{"formula": "Nb2O5 (niobium pentoxide)", "sg": "C2/m, No. 12", "case": "+1% uniaxial strain along [001]", "xc": "r2SCAN", "longest Nb–X distance (X = first-shell neighbor) [angstrom]": 2.137}
{"formula": "full-Heusler Co2MnSn", "measured": "volume = 13.57 Å³/atom (diffraction)", "xc": "HSE06", "remark": "doubtful", "V/N [A^3/atom]": 15}
{"formula": "NiB4", "sg": "R-3m", "xc": "PBEsol", "C33 [GPa]": 584.9, "C44 [GPa]": 214.2, "direction-averaged ωp [eV]": 5.724, "ħω_p,ab [eV]": 5.126, "c-axis unscreened plasma energy [eV]": 6.763, "direction-averaged ρλ [10⁻¹⁶ Ω m²]": 10.95}
{"formula": "Hf3In6Mg2Zr", "sg": "I4mm, No. 107", "xc": "optB86b-vdW", "remark": "doubtful: it includes the strain energy of another functional's geometry", "heat of formation [eV atom⁻¹]": -0.2}
{"formula": "CaPdZnGa2", "sg": "I-4m2", "xc": "PBEsol", "basal-plane ρλ [10⁻¹⁶ Ω m²]": 9.584, "c-axis resistivity–mean free path product [10⁻¹⁶ Ω m²]": 10.62, "isotropic Poisson ratio (VRH)": 0.369, "vL (polycrystal) [km s⁻¹]": 4.100, "polycrystalline transverse sound velocity [km s⁻¹]": 1.868, "θD from elastic constants [K]": 237.4}
{"formula": "Co2NiRuSi8", "sg": "P4/mmm, No. 123", "xc": "mBEEF", "remark": "doubtful: it includes the strain energy of another functional's geometry", "heat of formation [eV atom⁻¹]": -0.3}
{"formula": "Cu2MgSe3SiTe", "sg": "Cm, No. 8", "xc": "r2SCAN", "V/N [A^3/atom]": 23}
{"formula": "In4Pt", "sg": "Pm-3m, No. 221", "case": "on the lattice of CoIn4", "xc": "HISS+SOC", "calculated band gap [eV]": 0.0}
{"formula": "C2SiZr", "sg": "P6_3mc, No. 186", "xc": "r2SCAN", "theoretical density [g cm⁻³]": 4.444, "mean NN distance [angstrom]": 1.954, "unit-cell parameter a [angstrom]": 3.374, "average of the 4 shortest interatomic distances from the Zr site [angstrom]": 2.144}
{"formula": "Be4CdTe8Zn3", "sg": "P3m1, No. 156", "xc": "PET-MAD-S 1.6 (machine-learned potential)", "polycrystalline shear modulus in the Voigt-Reuss-Hill approximation [GPa]": 27.21, "isotropic Young's modulus in the Voigt–Reuss–Hill (VRH) scheme [GPa]": 68.85, "C11 [GPa]": 83.96, "C12 [GPa]": 32.17, "C13 [GPa]": 24.17, "C33 [GPa]": 112.2}
{"formula": "Al4Ga3SiSr2", "sg": "P-4m2, No. 115", "xc": "r2SCAN", "V/N [A^3/atom]": 21}
{"formula": "B6Hf2Y", "sg": "P6/mmm, No. 191", "xc": "r²SCAN-L", "V/N [A^3/atom]": 11}